Simulation summary

PET-OMat-S (machine-learned potential) gives C in Fd3̄m, cubic a Γ-point frequency of the computational cell's topmost phonon branch of 1244 1/cm.
vdW-DF-cx predicts that bromine replacing sulfur (BrS) (site 2 of 3) in HfSnS₃Se in P3m1, trigonal (1 in every 12 substituted) has a computed maximum gap around the Fermi energy of 0.609 eV and a computed E_gap (HOMO-LUMO) of 0.000 eV.
revPBE+D3(BJ) predicts that the (110) surface of zinc-blende AlAs in F-43m (16.1 Å film) has a specific surface energy of 1.1 J m-2.
Stillinger-Weber (force field) gives ordered Cd₀.₄Zn₀.₆S in R3m, rhombohedral a cell volume per atom of 22 Å³ per atom.
DFT-PBEsol gives Bi substituting for Ti in TiSiO4 in F-43m (1 in 4) a computed maximum gap around the Fermi energy of 2.851 eV and a computed E_gap (HOMO-LUMO) of 0.419 eV.
DFT-r2SCAN gives the (100) surface plane of NbTi in Cmmm, orthorhombic (t_film = 9.7 Å) a DOS near EF (about ±0.2 eV) of 1.307 states/eV per atom.
Measurements on BaS (Fm-3m) find a volume of 32.58 Å³/atom (diffraction). DFT-PBEsol gives rock-salt BaS in Fm3̄m, cubic a cell volume per atom of 32 Å³ per atom.
PBEsol+D3 predicts that a neutral native oxygen interstitial (Oᵢ) in Li₂SiO₃ in Cmc2₁, orthorhombic (relative to the pure elements, supercell of 48 atoms) (remark: doubtful: it includes the strain energy of another functional's geometry) has a defect formation energy of 1.6 eV.
GLLB-SC predicts that Cd₃ZnTeSe₃ in Amm2, orthorhombic has an effective mass of electrons of 0.09 m_e.
DFT-PBEsol gives tin replacing antimony (SnSb) in ZnSb₂O₄ in P4₂/mbc, tetragonal (1 in every 8 substituted) a largest local spin magnetic moment μ_spin of 0.276 μ_B.
PBE+D3(BJ) predicts that a sheet of SnHgSeTe in R3m (2 layers) has a DOS near EF (about ±0.2 eV) of 0.164 states/eV per atom.
DFT-PBE predicts that WO2 in Cmcm has a DOS near EF (about ±0.4 eV) of 0.792 states/eV per atom.
When bulk SrSb2O6 (P-31m) is measured, the band gap is 5.0 eV (powder, optical). DFT-r2SCAN predicts that the (112̄0) surface plane of PbSb2O6-type SrSb₂O₆ in P3̄1m, trigonal (t_film = 8.0 Å) has a computed band gap of 2.3 eV.
DFT-r2SCAN predicts that the (11-20) surface of KCrS2 in R-3m (5.4 Å film) has a VBM depth below vacuum of 3.6 eV.
DFT-PBE gives the (112̄0) surface plane of In₃NPAs in P3m1, trigonal (t_film = 4.0 Å) a computed band gap of 1.4 eV.
As measured, SiO2 (amorphous) has a mean surface energy of 0.26 J/m² (siloxane (Si-O-Si) surface). SevenNet-0 (machine-learned potential) predicts that the (110) surface plane of SiO₂ in I4̄, tetragonal (t_film = 12.5 Å) has a specific surface energy of 1.6 J m-2.
DFT-PBEsol gives CaBe2Ge2 in Cmme a DOS near EF (about ±0.4 eV) of 0.148 states/eV per atom.
DFT (LDA) gives AgAlCl₄ in C2/m, monoclinic (remark: doubtful: it includes the strain energy of another functional's geometry) a heat of formation of -1.3 eV per atom.
vdW-DF-C09 gives the (110) surface plane of zinc-blende CdTe (t_film = 7.0 Å) a specific surface energy of 0.4 J m-2.
LAK gives TaNb5O15 in P1 (remark: doubtful: it includes the strain energy of another functional's geometry) a mixing energy relative to Ta₂O₅ and Nb₂O₅ in the Cm structure of -2.826 meV/atom.
MACE-MPA-0 (machine-learned potential) gives zinc-blende Sn₀.₅Ge₀.₅ a cell volume per atom of 28 Å³ per atom.
In the lab, NiSi (Pnma) shows a work function of 4.82 eV. DFT-PBE predicts that the (100) surface of MnP-type NiSi in Pnma (10.4 Å film) has an electron work function of 4.8 eV.
DFT-PBE gives the (001) surface plane of CrB-type VB (t_film = 7.4 Å) an electron work function of 4.0 eV.
DFT-PBE gives a sheet of NbSSe (remark: doubtful) an electron work function of 5.6 eV.